Compound	Symmetry	Case	Functional	Remark	Result	measured
InGaAl3N5	R3m	-	PBEsol	-	lowest q = 0 optical phonon frequency ν_opt (minus sign if imaginary) 72.50 cm⁻¹	-
RuAsO4	I41md, no. 109	-	r2SCAN	-	DOS near E_F (about ±0.4 eV) 0.369 states/eV per atom; Hill shear modulus 113.7 GPa; aggregate Young's modulus Y (VRH) 292.6 GPa; second-order elastic constant C11 458.3 GPa; second-order elastic constant C12 49.83 GPa; second-order elastic constant C13 126.6 GPa	-
2H delafossite silver aluminate	-	-	vdW-DF3-opt2	-	V/N 11.2 A^3/atom	volume = 11.09 Å³/atom (diffraction)
CdMgZnSSe2	Cc, no. 9	uniaxial [010] strain of -0.75%	HSE06	-	calculated E_g 2.70 eV	-
InGaS2	Cm	-	LDA	-	effective mass of electrons 0.25 m_0	-
Ca2OsO6	P-3, no. 147	-	r2SCAN	-	heat of formation -2.04 eV/atom	-
ZrSn2O6	P-31m, no. 162	-	LDA	-	calculated E_g 3.23 eV	-
As2SeSBr2	Pm	-	RPA@r²SCAN	-	mixing energy relative to AsSeBr and AsSBr in the P21/m structure 3.004 meV atom⁻¹	-
CdBe7S5Se3	P3m1	-	PBEsol	-	lowest q = 0 optical phonon frequency ν_opt (minus sign if imaginary) 38.08 cm⁻¹; orientationally averaged electronic relative permittivity ε_r,∞ 5.867; n_∞ (orientational average) 2.422; Δn (n_e − n_o) 0.059	-
magnesium sulfate (MgSO4)	I-4, no. 82	-	PBEsol	-	lowest q = 0 optical phonon frequency ν_opt (minus sign if imaginary) 82.06 cm⁻¹	-
Li2SnGeSe2S2	Cm, no. 8	-	HSE06	doubtful: the cell and its end members may not have kept one structure	mixing energy relative to Li2SnGeS4 and Li2SnGeSe4 in the Cm structure 0.320 meV atom⁻¹	-
MgPt3Ag2	P-3m1, no. 164	-	PBEsol	-	V/N 15.6 A^3/atom	-